First-principles data

Ti3Mo3Sn2 (space group R32) / r²SCAN / density 8.19 g/cm³ / energy above competing phases 16 meV/atom / cohesive energy 4.93 eV/atom / states at Fermi level 0.80 per eV per atom
B1 Nb2 Sn3 Zr3 (space group P63/mcm, #193) / r²SCAN / formation energy -0.65 eV/atom
ZnCl2 (space group Pna21) / r2SCAN+D4 / magnetic moment 0.00 μB/atom
rubidium tungstate (Rb2WO4) (space group Fd-3m, #227) / r²SCAN / density 5.04 g/cm³ / energy above competing phases 55 meV/atom / cohesive energy 5.28 eV/atom
lithium tetrafluoroaluminate (LiAlF4) (space group P21/c, #14) / GGA-PBEsol / electronic permittivity 2.05 / lowest optical vibration at Γ 87 cm⁻¹ / highest vibration at Γ, with the longitudinal shift 800 cm⁻¹ / polar coupling factor 1/ε∞ − 1/ε0 0.344
rhombohedral BTO (space group R3m, #160) / HSE / calculated least direct gap 4.51 eV / density 5.99 g/cm³ [experiment: BaTiO3 (P4mm): smallest direct gap = 3.05 eV (298 K, optical absorption); BaTiO3 (tetragonal, P4mm): density = 5.9988 g/cm³ (single crystal, 298 K)]
K3TcO2(CN)4 (space group P-1) / r2SCAN+rVV10 / density 2.25 g/cm³ / cohesive energy 5.24 eV/atom
Ca2MgWO6 (space group R3) / GGA-PBEsol / static dielectric constant 23.8 [experiment: Ca2MgWO6 (P21/c): static permittivity = 18.37 (polycrystal, microwave dielectric measurement)]